Computed values

| crystal | symmetry | system | observed | method | remark | calculated band-gap energy [eV] |
|---|---|---|---|---|---|---|
| Be1 Cd1 P4 Si2 | #82 | - | - | DFT-HSE06 | - | 2.0 |
| Bi2 S1 Se2 | #166 | - | - | DFT-HSE06 | - | 0.9 |
| Be8Si9Sb15 | C2 | no spin | - | HSEsol | - | 0.0 |
| Pb4 Pt1 | #68 | - | Pb4 Pt1 (P4/nbm): band gap = 0 eV (a metal, no gap) | DFT-r2SCAN | - | 0.0 |
| Mg1 O48 Pb15 Zr16 | #44 | - | - | DFT-HSE06 | - | 4.0 |
| Sc2HfO5 | Pnma | - | - | DFT-HSE06 | - | 5.0 |
| Mg2CdO3 | P-3m1 | - | - | HSEsol | - | 3.8 |
| Ba5 Ga4 Se10 | #67 | - | - | DFT-HSE06 | - | 1.5 |
| beta-MnO2 | P42/mnm | - | band gap = 0.26 eV (powder) | B3LYP | - | 2.4 |
| As1 Hg1 In1 Se1 | #160 | - | - | DFT-HSE06 | - | 0.2 |
| LaNdTe3 | Pnma | - | - | DFT-HSE06 | 4f levels left out | 0.5 |
| Ge1 Sb2 Ti5 | #140 | - | - | DFT-r2SCAN | - | 0.0 |